Simulation summary

According to r²SCAN, W6Cu7 in R-3m, #166 (+3% uniaxial strain parallel to [1-100]) has a length of lattice vector a of 4.888 Å, a unit cell dimension c of 25.76 Å, a crystallographic density Dx of 14.81 g/cm³, a mean nearest-neighbor separation of 2.474 Å, a shortest W–X distance (X in the first shell) of 2.427 Å and a longest W bond length in the first coordination shell of 3.111 Å.

At the r²SCAN level, V5Ru4Co in P4/mmm, #123 (biaxial ε∥ = -1.5%, (001) plane) shows a length of lattice vector a of 2.949 Å, a unit cell dimension c of 15.03 Å, a crystallographic density Dx of 9.124 g/cm³, a mean nearest-neighbor separation of 2.552 Å, a shortest Co–X distance (X in the first shell) of 2.512 Å and a longest Co bond length in the first coordination shell of 2.949 Å.

At the r2SCAN+D3(BJ) level, TiSnTaS6 in P3m1, #156 (-0.5% uniaxial strain parallel to [11-20]) shows a length of lattice vector a of 3.480 Å, a unit cell dimension c of 17.58 Å, a crystallographic density Dx of 4.878 g/cm³, a mean nearest-neighbor separation of 2.478 Å, a shortest Ti–X distance (X in the first shell) of 2.431 Å and a longest Ti bond length in the first coordination shell of 2.440 Å.

At the r2SCAN+D3(BJ) level, 1T-TiTe2 in P-3m1, #164 (-0.5% uniaxial strain parallel to [11-20]) shows a length of lattice vector a of 3.775 Å, a unit cell dimension c of 6.568 Å, a crystallographic density Dx of 6.228 g/cm³, a mean nearest-neighbor separation of 2.758 Å, a shortest Te–X distance (X in the first shell) of 2.758 Å and a longest Te bond length in the first coordination shell of 2.762 Å. When unstrained TiTe2 (CdI2 type, P-3m1) is measured, a = 3.764 Å (X-ray diffraction) and the density is 6.26 g/cm³ (X-ray diffraction).

According to HSE06, RhBiSe in P213, #198 (biaxial ε∥ = +3%, (111) plane) has a length of lattice vector a of 6.371 Å, a crystallographic density Dx of 10.06 g/cm³, a mean nearest-neighbor separation of 2.603 Å, a shortest Se–X distance (X in the first shell) of 2.542 Å, a longest Se bond length in the first coordination shell of 2.762 Å and an out-of-plane strain ε⊥ for the (111) orientation of -2.350 %. Experiment gives unstrained RhBiSe (pyrite type, P213) a = 6.283 Å (298 K, ordered) and a density of 10.47 g/cm³ (298 K, ordered, X-ray density).

According to r²SCAN, Mn2Fe2PdPt5Ni6 in Fmm2, #42 has a length of lattice vector a of 7.362 Å, a unit-cell edge length b of 7.549 Å, a unit cell dimension c of 15.04 Å, a crystallographic density Dx of 13.16 g/cm³ and a mean nearest-neighbor separation of 2.570 Å.

At the r²SCAN level, CuPtNi2Al2 in Amm2, #38 shows a length of lattice vector a of 3.608 Å, a unit-cell edge length b of 3.735 Å, a unit cell dimension c of 11.10 Å, a crystallographic density Dx of 9.547 g/cm³ and a mean nearest-neighbor separation of 2.526 Å.

According to r²SCAN, CoTi2S4 in C2/m, #12 (at 6 GPa) has a length of lattice vector a of 12.26 Å, a unit-cell edge length b of 3.312 Å, a unit cell dimension c of 5.721 Å, a crystallographic density Dx of 4.540 g/cm³, a mean nearest-neighbor separation of 2.303 Å and a shortest Ti–X distance (X in the first shell) of 2.375 Å. As measured, CoTi2S4 (C2/m) has b = 3.404 Å (neutron powder diffraction, on the paper's own axes).

At the HSE06+D3 level, tetragonal CHN in I4mm shows a length of lattice vector a of 4.425 Å, a unit cell dimension c of 4.251 Å, a crystallographic density Dx of 1.079 g/cm³, a mean nearest-neighbor separation of 1.105 Å, a shortest C–X distance (X in the first shell) of 1.083 Å and a longest C bond length in the first coordination shell of 1.149 Å. As measured, it has a = 4.63, c = 4.34 Å (phase I (tetragonal, high-temperature), diffraction).

At the r2SCAN+rVV10 level, Sn3O4 in P21/c, #14 (-0.75% uniaxial strain parallel to [001]) shows a length of lattice vector a of 8.141 Å, a unit-cell edge length b of 4.871 Å, a unit cell dimension c of 5.719 Å, a crystallographic density Dx of 6.177 g/cm³, a mean nearest-neighbor separation of 2.068 Å and a shortest O–X distance (X in the first shell) of 2.063 Å.

According to r²SCAN, CaFeNiSi2 in I-4m2, #119 has a length of lattice vector a of 3.884 Å, a unit cell dimension c of 9.922 Å, a crystallographic density Dx of 4.676 g/cm³ and a mean nearest-neighbor separation of 2.425 Å.

According to PBEsol, Y4Co3Zn in Pmm2, #25 (biaxial ε∥ = +0.5%, (010) plane) has a length of lattice vector a of 3.984 Å, a unit-cell edge length b of 3.945 Å, a unit cell dimension c of 10.31 Å, a crystallographic density Dx of 6.127 g/cm³, a mean nearest-neighbor separation of 2.593 Å and a shortest Y–X distance (X in the first shell) of 2.778 Å.

At the r2SCAN+rVV10 level, Co3CuIn4 in P3m1 shows a length of lattice vector a of 3.049 Å, a crystallographic density Dx of 8.276 g/cm³ and a mean nearest-neighbor separation of 2.612 Å.

According to r²SCAN, ZrPd2Cu in I4/mmm, #139 has a length of lattice vector a of 3.982 Å, a unit cell dimension c of 7.835 Å, a crystallographic density Dx of 9.826 g/cm³ and a mean nearest-neighbor separation of 2.793 Å.

According to r²SCAN, Ba2AuAg3Ge4 in P-4m2 (at 3 GPa) has a length of lattice vector a of 4.554 Å, a unit cell dimension c of 10.66 Å, a crystallographic density Dx of 8.158 g/cm³, a mean nearest-neighbor separation of 2.803 Å, a shortest Au–X distance (X in the first shell) of 2.646 Å and a longest Au bond length in the first coordination shell of 2.646 Å.

At the r²SCAN level, LaTaN2O in Fmmm (+1.5% uniaxial strain along [100]) shows a length of lattice vector a of 8.035 Å, a unit-cell edge length b of 8.005 Å, a unit cell dimension c of 8.250 Å, a crystallographic density Dx of 9.110 g/cm³, a mean nearest-neighbor separation of 2.156 Å and a shortest O–X distance (X in the first shell) of 2.065 Å.

At the PBEsol level, chalcopyrite CdSnAs2 (biaxial ε∥ = +0.75%, (110) plane) shows a length of lattice vector a of 6.115 Å, a unit cell dimension c of 12.10 Å, a crystallographic density Dx of 5.593 g/cm³, a mean nearest-neighbor separation of 2.633 Å, a shortest Cd–X distance (X in the first shell) of 2.640 Å and a longest Cd bond length in the first coordination shell of 2.648 Å. Measurements on unstrained CdSnAs2 (chalcopyrite, I-42d) find a = 6.094, c = 11.918 Å (x-ray diffraction) and a density of 5.72 g/cm³.

According to HSE06+D3, C10H10O2S2 in C2/c, #15 (biaxial ε∥ = -0.75%, (010) plane) has a length of lattice vector a of 22.14 Å, a unit-cell edge length b of 5.349 Å, a unit cell dimension c of 9.074 Å, a crystallographic density Dx of 1.497 g/cm³, a mean nearest-neighbor separation of 1.180 Å and a shortest O–X distance (X in the first shell) of 1.352 Å. Experimentally, C10H10O2S2 (C2/c) has a = 22.175, b = 5.392, c = 9.083 Å (single crystal, 153 K, single-crystal X-ray diffraction, on the paper's own axes).

According to r2SCAN+rVV10, GeBiSbTe4 in P21/m, #11 has a length of lattice vector a of 7.457 Å, a unit-cell edge length b of 4.299 Å, a unit cell dimension c of 14.19 Å, a crystallographic density Dx of 6.777 g/cm³, a mean nearest-neighbor separation of 2.950 Å and a lattice angle β of the conventional cell of 100.0 degrees.

At the PBEsol level, Fe3GaCd2 in P4/mmm shows a length of lattice vector a of 2.717 Å, a unit cell dimension c of 11.58 Å, a crystallographic density Dx of 8.975 g/cm³ and a mean nearest-neighbor separation of 2.635 Å.

According to HSE06+D3, S in P3221 has a length of lattice vector a of 8.030 Å, a unit cell dimension c of 4.326 Å, a crystallographic density Dx of 1.983 g/cm³, a mean nearest-neighbor separation of 2.041 Å, a shortest S–X distance (X in the first shell) of 2.039 Å and a longest S bond length in the first coordination shell of 2.045 Å. Measurements on S (S8 molecular solid, Fddd) find a density of 2.07 g/cm³ (298 K).

According to r²SCAN, CaIrPb2 in Cmcm (-1% biaxial strain in the (001) plane) has a length of lattice vector a of 4.340 Å, a unit-cell edge length b of 10.95 Å, a unit cell dimension c of 8.117 Å, a crystallographic density Dx of 11.14 g/cm³, a mean nearest-neighbor separation of 2.901 Å and a shortest Ir–X distance (X in the first shell) of 2.835 Å.

At the r²SCAN level, Zr4TiTaN6 in Amm2, #38 (biaxial ε∥ = -1%, (100) plane) shows a length of lattice vector a of 5.472 Å, a unit-cell edge length b of 3.079 Å, a unit cell dimension c of 16.00 Å, a crystallographic density Dx of 8.351 g/cm³, a mean nearest-neighbor separation of 2.212 Å and a shortest Ti–X distance (X in the first shell) of 2.191 Å.

At the PBEsol level, TaWMo2Co12 in P-6m2, #187 shows a length of lattice vector a of 5.052 Å, a unit cell dimension c of 8.095 Å, a crystallographic density Dx of 11.73 g/cm³ and a mean nearest-neighbor separation of 2.452 Å.